| crystal | space group | system | theory | remark | result | experimental value |
|---|---|---|---|---|---|---|
| wurtzite MgS | P63mc | - | r2SCAN meta-GGA | - | cell volume per atom 22.6 Å³ per atom | MgS (Fm-3m): volume = 17.61 Å³/atom (diffraction) |
| ErNiC2 | Amm2 | (0 1 0) surface, t_film = 4.5 Å | DFT (PBEsol) | - | average distance from each atom to its closest neighbor 1.739 Å; extent of the slab's atomic coordinates along the surface normal 3.147 Å; smallest interatomic separation 1.346 Å | - |
| HfRuPtSi2 | I-4m2 | - | WC | - | electronic density of states near the Fermi level (within about 0.2 eV) 0.364 states/eV per atom | - |
| Ir4Zn5 | - | (110)-oriented film, around 11 Å thick, {100} surface in the parent cubic setting, substitutional Li on the outermost Zn sites | DFT (PBEsol) | - | computed energy gap 0.00 eV | - |
| thallium oxychloride | - | Cl-site S in a sheet, site fraction 1/8 | HSE06 hybrid DFT | doubtful | electron affinity 6.29 eV | - |
| WTiMo2Te8 | P-6m2 | Te-site I (site 1 of 4), site fraction 1/24 | optB86b-vdW | - | electronic density of states near the Fermi level (within about 0.4 eV) 0.399 states/eV per atom | - |
| VSn4S3Se7 | P3m1 | In substituting for Sn (site 2 of 4), 1 in 12 | PBEsol+DMFT | - | largest persistent d-electron local moment in the paramagnet 1.830 μB; highest instantaneous on-site magnetic moment of the d electrons 2.328 μB | - |
| Cd2SSe | I-42d | (1 1 0) surface, t_film = 8.4 Å | vdW-DF-cx | doubtful: it includes the strain energy of another functional's geometry | surface energy 0.49 J/m^2 | - |